Simulation summary

crystal; symmetry; observed; theory; remark; enthalpy of formation [eV per atom]
tetragonal MgLa2SiO6; No. 87; -; SevenNet-0 (machine-learned potential); -; -3.17
hexagonal Lu2TeSeH2; No. 187; -; DFT (LDA); -; -1.33
Rh3Cd2Sb; P-3m1; -; r2SCAN+D3(BJ)-ATM+SOC; -; -0.31
RbMg2BO3Br2; R32; -; SevenNet-l3i5 (machine-learned potential); -; -2.31
rhombohedral lithium gold chloride (Li3AuCl4); No. 160; -; DFT (r2SCAN); -; -1.53
hexagonal hafnium zirconium niobium nitride (Hf2Zr3NbN6); No. 187; -; hybrid DFT (HSE06); doubtful: it includes the strain energy of another functional's geometry; -1.67
monoclinic MoP4 (molybdenum tetraphosphide); No. 12; -; vdW-DF3-opt1; -; -0.32
cubic molybdenum silicide (MoSi); No. 198; -; rev-vdW-DF2; -; -0.29
tetragonal intermetallic RuPtAl2; No. 123; -; MACE-MPA-0 (machine-learned potential); -; -0.93
tetragonal Cs2SnClBr5; No. 107; -; DFT (PBEsol); -; -1.45
Au2BrI; P42cm; -; rVV10; -; -0.28
orthorhombic strontium yttrium gold selenide (SrYAuSe3); No. 63; -; r2SCAN-L; -; -1.59
cubic intermetallic KBaBi; No. 216; -; PET-MAD-S 1.6 (machine-learned potential); -; -0.92
Fe2B; C2/m; Fe2B (I4/mcm): formation enthalpy = -71.13 kJ/mol (298 K); DFT (PBEsol); -; -0.33
alpha-cristobalite silica; -; formation enthalpy = -908.3 kJ/mol (298 K); TM; -; -2.84
trigonal scandium lutetium oxide (Sc3LuO6); No. 156; -; vdW-DF2; doubtful: it includes the strain energy of another functional's geometry; -3.78
rhombohedral intermetallic LaPtNiZn; No. 160; -; PET-OMat-S (machine-learned potential); -; -0.66
VRuCo2; P4/mmm; -; DFT (r2SCAN); -; -0.04
rhombohedral lithium calcium arsenide (Li4CaAs2); No. 166; -; optB88-vdW; -; -0.96
Ta4CoSi; I422; -; WC; doubtful: it includes the strain energy of another functional's geometry; -0.46
trigonal silver thallium tin chloride (AgTlSnCl6); No. 149; -; SevenNet-l3i5 (machine-learned potential); -; -0.91
orthorhombic intermetallic TiGa; No. 62; -; DFT (LDA); -; -0.50
CsKLi2ZrTe4; P2; -; WC; doubtful: it includes the strain energy of another functional's geometry; -0.99
PdCuIn2; P4/mmm; -; DFT (r2SCAN); -; -0.24